Simulation summary

With PBE, we obtain for SrSnNbTiO$_6$ [F$\bar{4}$3m, no. 216] (at 7.5 GPa) a density of states N(E) averaged over approximately E$_F$ ± 0.2 eV of 0.251 states/eV per atom. With LAK, we obtain for PbGeSSe [Pmc2$_1$, no. 26] (-0.5% biaxial strain in the (010) plane) (remark: doubtful: it relaxed to a cell whose proportions differ from the given one's by over 8%) a V/N of 27.6 A^3/atom. Experiment gives unstrained MoP (P-6m2) a volume of 14.35 Å³/atom (diffraction). With rev-vdW-DF2, we obtain for MoP [P63/mmc] (+3% biaxial strain in the (0001) plane) a V/N of 15.0 A^3/atom. With vdW-DF-cx, we obtain for HfZrNbN3 [I4mm] a density of states N(E) averaged over approximately E$_F$ ± 0.2 eV of 0.351 states/eV per atom. With r2SCAN, we obtain for SnGeSi$_2$O$_8$ [Immm, no. 71] (-1% uniaxial strain along [100]) a V/N of 9.2 A^3/atom. Calculations on SrInCrO4 [Pnma] with PBE+U yield a net magnetization of 0.00 Bohr magnetons per atom. Calculations on GeSi$_3$ [R3m, no. 160] (-2% biaxial strain in the (0001) plane) with Tersoff (force field) yield a total energy per atom referenced to zero strain of 11.01 meV/atom and a direction-averaged in-plane stress σ$_{ip}$ (positive for tension) of -4.372 GPa. With LDA, we obtain for Mn2CO [R-3m] a density ρ of 6.790 g/cm3, an average distance from each atom to its closest neighbor of 1.992 Å, a cell parameter a of 2.852 Å, a c-axis length of 14.36 Å and a ⟨d$_{NN}$⟩ (Mn site, 6-fold coordination) of 2.040 Å.